First-principles data

When a two-dimensional crystal of hexagonal boron nitride (BN) in P$\bar{6}$m2, hexagonal (1 layer) is calculated with DFT (PBEsol), the calculated smallest direct gap is 4.554 eV. Measurements on BN (hexagonal (layered), P63/mmc) find a smallest direct gap of 6.42 eV (film, 300 K, photocurrent excitation spectroscopy).

We ran r2SCAN meta-GGA on bct indium and found that its resistivity times mean free path, ρλ (along c) is 7.237 10⁻¹⁶ Ω m².

We ran MACE-MPA-0 (machine-learned potential) on a neutral Zn-on-Cd antisite in CdZnO2 in P4/mmm (32-atom cell, from the pure elements) and found that its formation energy is -0.81 eV.

When Cl$_{12}$Cs$_{3}$Pt$_{2}$Rb in P-4m2 is calculated with DFT (PBE), the bulk modulus is 9 GPa.

We ran r²SCAN+D3(BJ) on a S-for-I substitution (site 2 of 2) in beta-bismuth monoiodide (1 in 12) and found that its lattice constant a is 14.63 Å, its lattice constant b is 4.347 Å, its lattice constant c is 10.66 Å, its mean distance from the doped site to its 2 nearest neighbours is 2.601 Å and its change in volume per atom is -2.674 %.

When tetragonal ordered GeZr$_{0.5}$Ti$_{0.5}$O$_{4}$ in I$\bar{4}$, tetragonal is calculated with DFT (PBEsol), the formation energy is -2.52 eV per atom.

We ran DFT (PBE) on Cd2ZrTiO6 in R3 (remark: doubtful: it includes the strain energy of another functional's geometry) and found that its energy of mixing from CdZrO3 and CdTiO3 in the R32 structure is -0.690 meV/atom.

When a trigonal HfZr$_{2}$N$_{3}$(10$\bar{1}$0) slab in P$\bar{3}$m1, trigonal (11.1 Å film) is calculated with vdW-DF-cx, the density of states within about 0.2 eV of the Fermi level is 0.355 states/eV per atom.

We ran DFT (PBE) on a Cu-for-Ca substitution (site 3 of 3) in rhombohedral tricalcium silicate in R3m, rhombohedral (1 in 9) and found that its lattice constant a is 7.151 Å, its lattice constant c is 25.04 Å, its mean distance from the doped site to its 6 nearest neighbours is 2.319 Å and its change in volume per atom is -1.628 %.

We ran PBEsol+D3(BJ) on a two-dimensional crystal of ordered In$_{0.5}$Al$_{0.25}$Ga$_{0.25}$Se and found that its ionization energy is 5.35 eV.

When a F-for-O substitution in orthorhombic lithium cuprate (Li$_{2}$CuO$_{2}$) in Immm, orthorhombic (25% F) is calculated with PBE0 (remark: doubtful), the calculated widest gap near the Fermi level is 1.089 eV.

We ran PBE+D3(BJ) on NbSe2 in P63/mmc and found that its volume is 21.2 Å³ per atom. In experiments on it, the volume is 21.44 Å³/atom (diffraction).

When the (11-20) surface of Sn2SSe in R-3m (8.4 Å film) is calculated with PET-MAD-S 1.6 (machine-learned potential), the surface energy is 0.12 J/m².

When a tetragonal TaNb$_{2}$C$_{3}$(001) slab in I4/mmm, tetragonal (13.4 Å film) is calculated with SCAN, the density of states within about 0.2 eV of the Fermi level is 0.307 states/eV per atom.

We ran WC on the (100) surface of MgSiO3 in C2/m (10.3 Å film) (remark: doubtful: it includes the strain energy of another functional's geometry) and found that its surface energy is 1.35 J/m².

When beta-gallium oxide is calculated with RPBE, the calculated band gap is 2.39 eV. As measured, it has a band gap of 4.6 eV (beta, monoclinic, powder, 300 K, diffuse reflectance).

We ran LAK on a film, in (110) orientation, of lead selenide (PbSe) (about 15 Å thick, with Cd for the outermost Pb) and found that its electron affinity is 4.55 eV.

We ran DFT-LDA on a neutral Ta vacancy in trigonal TaMoS$_{3}$Se in P3m1, trigonal (24-atom cell) and found that its density of states within about 0.4 eV of the Fermi level is 0.206 states/eV per atom.

We ran DFT (PBEsol) on the (100) surface of LaPt2GeSi in P4/nmm (8.7 Å film) and found that its work function is 4.11 eV.

We ran PET-OMAD-S (machine-learned potential) on GeCSi6 in Pm and found that its volume is 17.5 Å³ per atom.

When NaAg2Al3O6 in C2/m is calculated with r²SCAN+D4 (remark: doubtful), the hole mass (harmonic mean over directions) is 1.166 m_e.

When a two-dimensional crystal of monoclinic TaWS$_{4}$ in Cm, monoclinic (1 layer) is calculated with DFT-LDA, the work function is 6.09 eV.

When a film, in (010) orientation, of cobalt ditelluride (CoTe$_{2}$) (about 9 Å thick, with Se for the outermost Te) is calculated with r2SCAN meta-GGA, the density of states within about 0.2 eV of the Fermi level is 0.772 states/eV per atom.

When monoclinic NiPt$_{2}$Fe$_{3}$ in C2/m, monoclinic is calculated with EAM (force field), the volume is 11.9 Å³ per atom.